DFT results

According to DFT (r2SCAN), Ca5V2BiO10 (P1) has a maximum spin magnetic moment on a single atom of 1.640 μB.

According to DFT-PBE, Fe3GaBi (R-3m) (-0.8% biaxial strain in the (0001) plane) has a cell length a of 5.321 Å, a cell parameter along the c axis of 18.70 Å, a ρ of 9.695 g/cc, an avg. NN distance r_NN of 2.571 Å, a distance from bismuth to the closest atom in its first coordination shell of 2.699 Å and a longest Bi bond length in the first coordination shell of 3.500 Å.

At the MACE-MPA-0 (machine-learned potential) level, Mo2Nb4C3N3 (P3m1) shows an E_f of -0.5 eV per atom.

According to PW91, Nb3VC2N2 (P3m1) has a N(E) within ~0.2 eV of E_F of 0.575 states/eV per atom.

According to DFT (LDA), ferruccite (NaBF4) (Cmcm) ([010], [001] shear strain component = +1.2%) has a conduction-band effective mass of 0.61 m_e.

According to DFT-PBE, intermetallic MoWRu4Co2 (P-6m2) (biaxially strained by +1% in the (0001) plane) has an ε_⊥ (normal to the (0001) plane) of -0.689 %.

At the DFT-PBEsol level, BiAlSe3 (bismuth aluminum selenide) (R-3c) shows an atomic volume of 23 Å³ per atom.

According to PBE+D3(BJ), ordered HfS0.5Se1.5 (P3m1) ([11-20] axis strained by +2.4%, remaining dimensions unchanged) has an avg. NN distance r_NN of 2.621 Å, a distance from selenium to the closest atom in its first coordination shell of 2.659 Å and a longest Se bond length in the first coordination shell of 2.693 Å.

According to DFT-PBEsol, BaSnTi2O6 (Amm2) has a lowest zone-centre optic mode frequency (negative when imaginary) of -31.57 cm-1, an average high-frequency dielectric constant of 6.604 and a mean long-wavelength refractive index of 2.570.

According to CHGNet 0.3.0 (machine-learned potential), Re3B (Cmcm) (-1.5% biaxial strain in the (001) plane) has a strain-induced change in total energy of 3.293 meV atom⁻¹ and an average of the two in-plane principal stresses (tension taken as positive) of -2.883 GPa.

According to DFT (r2SCAN), zinc blende InSb (F-43m) has an atomic volume of 35 Å³ per atom. When it is measured, the volume is 33.85 Å³/atom (diffraction).

According to PW91, Hf2WTiO8 (hafnium tungsten titanium oxide) (Pm) has a net magnetization of 0.1 μB/atom.

According to PET-OMat-S (machine-learned potential), Cd2MgS3 (cadmium magnesium sulfide) (P3m1) (biaxially strained by +3.6% in the (0001) plane) has a strain-induced change in total energy of 18.44 meV atom⁻¹ and an average of the two in-plane principal stresses (tension taken as positive) of 3.191 GPa.

According to CHGNet 0.3.0 (machine-learned potential), cubic CsPbBr3 (Pm-3m) has an atomic volume of 44 Å³ per atom. In experiments on it, the volume is 40.45 Å³/atom (diffraction).

At the r2SCANh level, TiO2 (titanium oxide) (P6222) shows a theoretical min. direct gap of 4.882 eV. Experiment gives TiO2 (anatase, I41/amd) a smallest direct gap of 3.98 eV (experiment quoted from earlier work).

At the PBE+D3(BJ) level, SnGe (R3m) shows a theoretical band gap E_g of 0.0 eV.